Crystal  Space group  Case  Method  Volume [Å³ per atom]  experimental value
Mg3SSe2  Pm  -  GGA-PBEsol  24.9  -
orthorhombic CuGeO3  Pmma  -  r²SCAN+D3(BJ)  11.7  volume = 11.95 Å³/atom (diffraction)
Ga2Al4AsSb5  Pmm2  -  MACE-MPA-0 (machine-learned potential)  28.7  -
L12 Ir3Ti  -  under 2 GPa  PET-OMAD-S (machine-learned potential)  14.0  Ir3Ti (Pm-3m) at ambient pressure: volume = 14.21 Å³/atom (diffraction)